Computed values

HSE03 gives La3Co2Ni4 (C2/m) a density of states N(E) averaged over approximately EF ± 0.4 eV of 0.549 states/eV per atom.
rMS-RPBEl predicts that a P_{S} center (site 5 of 6) in WVS3Te (P3m1) (1 of 18 replaced) (remark: doubtful: it includes the strain energy of another functional's geometry) has a ΔE_sub of 0.9 eV.
DFT-PBEsol gives a Sc_{Cu} center in Cu3AsS4 (P-43m) (1 of 12 replaced) a ΔE_sub of -2.7 eV.
MEAM (force field) gives TiPt3 (I4/mmm) a cell volume per atom of 15 A^3/atom. Experimentally, TiPt3 (P-3m1) has a volume of 14.61 Å³/atom (diffraction).